Compound & Symmetry & System & Functional & Remark & Result & lab value \\
\hline
(100) Au8In surface & C2/m & 17.2 Å thick film & HSE & doubtful & work function 4.82 eV & - \\
(11-20) Co2Pt2Ni3 surface & R-3m & 5.2 Å thick film & GGA-PBEsol & - & surface energy 2.38 J/m² & - \\
(11-20) Hf2NbMoC4 surface & R3m & 8.0 Å thick film & r²SCAN & - & surface energy 3.20 J/m² & - \\
Cs2KRbIn4O4 & P1 & - & r2SCAN+D4 & doubtful: it includes the strain energy of another functional's geometry & energy of mixing from CsRbIn2O2 and CsKIn2O2 in the Cm structure 0.854 meV/atom & - \\
Rb2MgZn2Se4 & C2/m & (010) surface, 8.0 Å film & r²SCAN & - & electron affinity 2.66 eV & - \\
PdAgSn2 & - & film, in (11-20) orientation,, ~10 Å thick & GGA-PBEsol & - & density of states within about 0.2 eV of the Fermi level 0.438 states/eV per atom & - \\
(0001) Mn3C2 surface & R-3c & 6.6 Å thick film & r²SCAN & - & magnetic moment 1.54 μB per atom & - \\
wurtzite-stannite Cu2CdSiS4 & - & Ge atom occupying a Si lattice site (Ge_Si), 1 in every 4 substituted & DFT-LDA & doubtful: it includes the strain energy of another functional's geometry & substitution energy 0.92 eV & - \\
MgCdSSe & Cm & - & HSE & - & electron effective mass 0.20 electron masses & - \\
(100) strontium lanthanum gallate surface & I4mm & 9.6 Å thick film & HSE12 & - & electron affinity 1.25 eV & - \\
IrAlF6 & R-3 & Mn substituting for Ir, 1 in 4 & mBEEF & - & net spin moment of the cell 4 μB; largest spin moment on one atom 4.101 μB & - \\
(10-10) Hf2AsP surface & R-3m & 5.3 Å thick film & HSE & - & density of states within about 0.2 eV of the Fermi level 0.450 states/eV per atom & - \\
Pd3Au2Cu3 & Pmmm & Ni atom occupying a Pd lattice site (Ni_Pd) (site 2 of 3), 1 in every 12 substituted & MACE-MPA-0 (machine-learned potential) & - & substitution energy 0.56 eV & - \\
HfSn2S4Se2 & C2/m & - & r2SCAN+rVV10 & doubtful & hole mass (harmonic mean over directions) 0.517 m_e & - \\
chalcopyrite cadmium tin diphosphide & I-42d & - & LAK & - & theoretical band gap 1.04 eV & band gap 1.17 eV \\
(010) Pd4CuSn surface & C2/m & 17.2 Å thick film & r²SCAN & - & density of states within about 0.2 eV of the Fermi level 0.435 states/eV per atom & - \\
Fe5GaAl2 & I4/mmm & neutral vacancy on the Al sublattice (V_Al), periodic cell with 32 atoms & GGA-PBEsol & - & mean outward shift of the defect site's first shell of neighbours -0.148 Å; largest shift of a host atom 0.150 Å & - \\
(100) SrAg3Ga2 surface & C2/m & 14.8 Å thick film & mTASK & - & density of states within about 0.2 eV of the Fermi level 0.326 states/eV per atom & - \\
In3AlP2Sb2 & Pm & Sn atom occupying an In lattice site (Sn_In) (site 3 of 3), 1 in every 12 substituted & r2SCAN+SOC & doubtful: it includes the strain energy of another functional's geometry & substitution energy 1.27 eV & - \\
ZrTa3Ir4Si4 & Pm & neutral vacancy on the Ta sublattice (V_Ta) (next to 6 Ir, 5 Si, 2 Ta and 2 Zr), 24-atom supercell, elemental reference states & PET-MAD-S 1.6 (machine-learned potential) & - & formation energy 2.72 eV & - \\
La2Pt4AlGe3 & P-4m2 & neutral vacancy on the Pt sublattice (V_Pt) (site 3 of 3), periodic cell with 30 atoms & GGA-PBEsol & - & density of states within about 0.4 eV of the Fermi level 0.584 states/eV per atom & - \\
CaCu2O3 & Pmmn & Nb substituting for Ca, 1 in 8 & r2SCAN+SOC & doubtful: it includes the strain energy of another functional's geometry & substitution energy -0.08 eV & - \\
ZrSSe & P2/m & freestanding sheet, 1-layer & HISS & - & electron effective mass 0.40 electron masses & - \\
(100) Be3ZnO4 surface & I-42m & 10.0 Å thick film & HSE & - & electron affinity 5.69 eV & - \\